DFT results

Compound & Space group & Method & Result & measured \\
\hline
CdSiP2 & I-42d & HSEsol & computed minimum direct energy gap 1.90 eV; ρ 4.05 g/cm3; energy relative to competing phases -113 meV per atom & smallest direct gap = 2.65 eV (298 K), density = 4 g/cm³ (chalcopyrite) \\
Cs2TeBr2F4 & I4/mmm & HSE06 hybrid DFT & computed minimum direct energy gap 3.31 eV & - \\
CsKAgSb & Pnma & HSE06 hybrid DFT & computed minimum direct energy gap 1.52 eV & - \\
Ba2YTaO6 & Fm-3m & HSE06 hybrid DFT & computed minimum direct energy gap 4.98 eV & band gap = 4.6 eV (powder, diffuse reflectance) \\
La2Hf2N7 & C2/m & r2SCAN meta-GGA & computed minimum direct energy gap 0.21 eV & - \\
Li2BeSiO4 & I-42m & r2SCANh & computed minimum direct energy gap 7.58 eV; ρ 2.80 g/cm3; energy relative to competing phases 84 meV per atom & Li2BeSiO4 (liberite, Pc): density = 2.69 g/cm³ (from X-ray cell) \\
NbReO6 & P-1 & r2SCAN+rVV10 & computed minimum direct energy gap 2.43 eV & - \\
Sn(SeO3)2 & P2_1/c & GGA-PBE & computed minimum direct energy gap 3.34 eV & - \\
LiSr2NpO6 & P2_1/c & GGA-PBE & computed minimum direct energy gap 1.14 eV & - \\
Li6Mn4O7 & R3 & r2SCAN meta-GGA & computed minimum direct energy gap 1.79 eV & - \\
NaTl3Te4 & I422 & HSE06 hybrid DFT & computed minimum direct energy gap 1.04 eV; ρ 7.17 g/cm3 & - \\
SrTiO3 & I4cm & r2SCAN meta-GGA & computed minimum direct energy gap 2.37 eV & SrTiO3 (cubic perovskite, Pm-3m): smallest direct gap = 3.77 eV (single crystal, 300 K, spectroscopic ellipsometry) \\
Ca2Ge & Fm-3m & HSE06 hybrid DFT & computed minimum direct energy gap 1.08 eV & - \\
Li2MgSiO4 & I-4 & HSE06 hybrid DFT & computed minimum direct energy gap 7.33 eV & - \\
CdF2 & P-62m & HSE06 hybrid DFT & computed minimum direct energy gap 5.06 eV; ρ 6.92 g/cm3; energy relative to competing phases 68 meV per atom & CdF2 (Fm-3m): smallest direct gap = 8.4 eV; CdF2 (fluorite, Fm-3m): density = 6.34 g/cm³ (single crystal, 297.65 K) \\
TlScZrS6 & C2/m & HSE06 hybrid DFT & computed minimum direct energy gap 1.90 eV & - \\